1. zinc blende CdTe [F-43m], +2% equibiaxial strain in (110): DFT (r2SCAN) calculated min. direct gap 0.965 eV; vs experiment: unstrained CdTe (zincblende, F-43m): band gap = 1.49 eV (298 K, direct)
2. tetragonal LaY4 [I4/m]: r2SCAN+SOC electronic density of states near the Fermi level (within about 0.2 eV) 1.628 states/eV per atom
3. hexagonal Mg2ZnO3 [P-6m2], +1% equibiaxial strain in (0001): DFT (r2SCAN) strain-induced change in total energy 1.661 meV/atom, average in-plane normal stress (+ tensile, − compressive) 2.441 GPa
4. rhombohedral Ga5N2Sb3 [R3m]: DFT (r2SCAN) E_f 0.14 eV/atom
5. cubic HfPdNiGa [F-43m]: DFT-PBEsol E_f -0.63 eV/atom
6. cubic MgY3N [Pm-3m], +3% equibiaxial strain in (001): optB86b-vdW strain-induced change in total energy 15.74 meV/atom, average in-plane normal stress (+ tensile, − compressive) 3.479 GPa
7. Fr2ScInI6 [Fm-3m]: r2SCAN+D3(BJ)-ATM (remark: without LO-TO splitting) highest-frequency Γ mode without LO–TO splitting 197 cm⁻¹
8. tetragonal Pd2CuAl3 [P4/mmm]: DFT-PBEsol E_f -0.68 eV/atom
9. tetragonal BeCd3Te4 [I-42m]: N12 E_f -0.33 eV/atom
10. rhombohedral ordered In0.6Ga0.4Bi [R3m], at the lattice parameters of In3Ga2Sb5: hybrid DFT (HSE06) calculated E_gap 0.00 eV
11. orthorhombic Ag4Zn2Ga [Cmmm]: DFT-PBEsol electronic density of states near the Fermi level (within about 0.2 eV) 0.317 states/eV per atom
12. Pb6S2Te3Se [Cm]: DFT (r2SCAN) (remark: doubtful) effective mass of electrons 0.18 mₑ
13. trigonal Au2Se [P-3m1]: rSCAN calculated E_gap 0.00 eV
14. monoclinic Ir2SbAsSe2 [P2_1], uniaxially strained by -0.75% along [001]: PET-OMAD-S (machine-learned potential) average volume per atom 18.5 Å³ per atom
15. tetragonal Cs2K2OIBr [I4mm]: DFT-PBEsol (remark: without LO-TO splitting) highest-frequency Γ mode without LO–TO splitting 257 cm⁻¹
16. cubic CoFe7 [Fm-3m]: DFT (r2SCAN) (remark: doubtful) magnetization M 2.67 Bohr magnetons per atom
17. trigonal Ta6CN2 [P-31m]: SevenNet-0 (machine-learned potential) E_f -0.81 eV/atom
18. trigonal LaMnNbO6 [P312]: DFT (r2SCAN) effective mass of electrons 3.79 mₑ
19. cubic ScCo2Sn [Fm-3m]: OFR2 electronic density of states near the Fermi level (within about 0.2 eV) 0.361 states/eV per atom, mean Fermi velocity ⟨v_F⟩ 4.482 10⁵ m/s, spin polarisation near the Fermi level 71.47 %, maximum spin magnetic moment on a single atom 0.715 μ_B; vs experiment: ordered moment = 0.55 μB (for Co, magnetization at 5 K)
20. tetragonal ordered Sn0.5Si0.5P [I-42d]: DFT-PBEsol average volume per atom 20.7 Å³ per atom
21. trigonal Cs2KI3 [P-3m1]: DFT (r2SCAN) effective mass of electrons 0.35 mₑ
22. trigonal Ge2NiCl6 [P-3]: MS1 harmonic average of the effective mass of holes over crystal directions 2.727 mₑ, maximum spin magnetic moment on a single atom 1.639 μ_B
23. ZrNi2Si2 [I4/mmm]: DFT (r2SCAN) softest optical mode frequency at q = 0 (negative if unstable) 168.7 cm⁻¹
24. Ga2In5P7 [Imm2]: DFT-PBEsol polycrystalline longitudinal sound velocity 5.070 km/s, aggregate shear-wave velocity V_S 2.808 km/s, Debye characteristic temperature from elastic data 323.7 K